Computed values

Fe3Al2Ge (space group P-3m1), on the lattice of Fe3Al2Si by r2SCAN-L => computed energy gap 0.00 eV
Ti2S3 (space group R-3), +1.5% uniaxial strain along [11-20] by GGA-PBEsol => electronic density of states near the Fermi level (within about 0.2 eV) 0.577 states/eV per atom, strain energy 1.771 meV per atom, applied uniaxial stress (σ > 0 for tension) 2.127 GPa
Ca3Ga2O6 (space group I4/mmm) by LDA => mean atomic volume 11.9 Å³/atom
Cu4As6N12O (space group I-43m), on the lattice of Cu4P6N12O by PBEsol+DMFT => largest persistent d-electron local moment in the paramagnet 0.863 μB, maximum instantaneous local moment of a d shell 0.951 μB
YbFCl (space group P4/nmm), at 3 GPa by r²SCAN => hole effective mass (harmonic mean over directions) 1.254 m₀, median of the energy distribution of optical transitions 11.46 eV
U3Sb4 (space group I-43d) by GGA-PBEsol => a-axis length 8.954 Å, calculated density 11.12 g/cm^3, mean distance to the closest neighbouring atom 3.064 Å, minimum first-shell distance around U 3.064 Å, longest U–neighbour distance in the first coordination sphere 3.134 Å [observed: a = 9.113 Å (body-centred cubic)]
KIn2TiCl6 (space group R3) by PBEsol+DMFT => largest persistent d-electron local moment in the paramagnet 1.001 μB, maximum instantaneous local moment of a d shell 1.395 μB
Nb2WReTe8 (space group Pmm2) by rVV10 (remark: without LO-TO splitting) => highest-frequency Γ mode without LO–TO splitting 244 cm^-1
Li4Sn2S5O (space group Cm) by SevenNet-0 (machine-learned potential) => mean atomic volume 20.1 Å³/atom
Sc4RuPd2Zn (space group R-3m) by HSE => lowest optical-branch frequency at the BZ center (negative for an imaginary mode) 90.86 cm^-1
V3Cr3Ge2 (space group R32) by OFR2 => electronic density of states near the Fermi level (within about 0.2 eV) 0.499 states/eV per atom
rhombohedral Se (space group R-3), at 4.5 GPa by vdW-DF3-opt2 => mean atomic volume 22.3 Å³/atom [observed: Se (R-3) at ambient pressure: volume 27.51 Å³/atom (diffraction)]
Ir3Fe3Cu2 (space group Cmmm) by GGA-PBEsol => electronic density of states near the Fermi level (within about 0.2 eV) 0.932 states/eV per atom, spin polarization near the Fermi level 8.16 %, highest spin magnetic moment among all atomic sites 2.568 μB
C14H8N2 (space group P21), at 3 GPa by DD-r2SCANH (remark: doubtful: this method may have relaxed the cell to another structure than the given one) => computed energy gap 3.88 eV
Ta3TiO8 (space group I-42m) by HSE => highest spin magnetic moment among all atomic sites 0.879 μB
Y4S3O4 (space group Amm2), at 3 GPa by HSE => computed energy gap 3.26 eV
La2AgHg (space group Fm-3m) by r2SCAN+rVV10 => mean Fermi velocity ⟨v_F⟩ 4.102 10⁵ m/s
Fe5CoNi6 (space group Immm) by PET-OMat-S (machine-learned potential) => incompressibility 175 GPa
Cr2TaMoC4 (space group Pmm2) by N12 => computed energy gap 0.00 eV
Sc2Ti2BiSb (space group I4mm) by r²SCAN => mean atomic volume 21.6 Å³/atom
InGa4Al2As7 (space group R3m), on the lattice of InGa4Al2P7 by r²SCAN => hole effective mass (harmonic mean over directions) 0.287 m₀
Pt2Ni3Al5 (space group P2/m), +2.4% uniaxial strain along [001] by r²SCAN => longest Pt–neighbour distance in the first coordination sphere 3.089 Å, average Poisson strain -0.941 %
Hf5ZrSe8 (space group P1), +1% uniaxial strain along [001] by HSE => electronic density of states near the Fermi level (within about 0.4 eV) 0.345 states/eV per atom
SrIn2O4 (space group I4/mmm) by MACE-MPA-0+D3(BJ) (machine-learned potential) => mean atomic volume 14.0 Å³/atom [observed: SrIn2O4 (Pnma): volume 13.10 Å³/atom (diffraction)]